Computed values

At the r2SCAN level, the gadolinium gallium antimonide GdGa2Sb in #123 shows a volume of 22.1 Å³ per atom. At the PET-OMat-S (machine-learned potential) level, Ba4Pt2AuZn in P-6m2 (+1.6% biaxial strain in the (11-20) plane) shows a volume of 41.2 Å³ per atom. According to revTPSS, SnMg6SiNF in #216 (uniaxial [111] strain of -0.8%) has a volume of 16.4 Å³ per atom. According to PET-OMat-S (machine-learned potential), the Fe-Ni compound Fe3Ni5 in #166 (7.5 GPa) has a volume of 10.2 Å³ per atom. At the GFN1-xTB (tight binding) level, the tin lead silicide Sn4PbSi3 in #38 shows a volume of 29.6 Å³ per atom. At the PBEsol level, AgGaSe2 in P3m1 shows a volume of 21.4 Å³ per atom. In experiments on AgGaSe2 (I-42d), the volume is 24.26 Å³/atom (diffraction). According to r2SCAN, the scandium manganese chloride ScMnCl5 in #15 has a volume of 27.9 Å³ per atom. According to PET-MAD-S 1.6 (machine-learned potential), the silver copper aluminum selenide Ag2CuAlSe4 in #82 (uniaxial [001] strain of +3.6%) has a volume of 23.9 Å³ per atom. At the r2SCAN level, lithium niobate-type ZnGeO3 (-2.4% (11-20) biaxial strain) shows a volume of 9.2 Å³ per atom. At the rev-vdW-DF2 level, WSBr4 in #2 shows a volume of 28.7 Å³ per atom. When WSBr4 (P21/c) is measured, the volume is 29.21 Å³/atom (diffraction). According to r²SCAN+D3(BJ), NbV2Ge in Ama2 has a volume of 14.3 Å³ per atom. At the HSE06 level, the Ag-Au compound Ag7Au in #12 shows a volume of 17.7 Å³ per atom. According to HSE06, the Ti-Au-In compound Ti3Au2In in #123 (8 GPa) (remark: doubtful) has a volume of 16.7 Å³ per atom. At the HISS level, the calcium iridium indium germanide Ca2Ir4InGe3 in #115 shows a volume of 18.4 Å³ per atom. At the r²SCAN+rVV10 level, ZrWS2Se2 in #156 shows a volume of 21.9 Å³ per atom. According to PBEsol, Ba3FeSn2O9 in P-3m1 (at 2.5 GPa) has a volume of 13.2 Å³ per atom.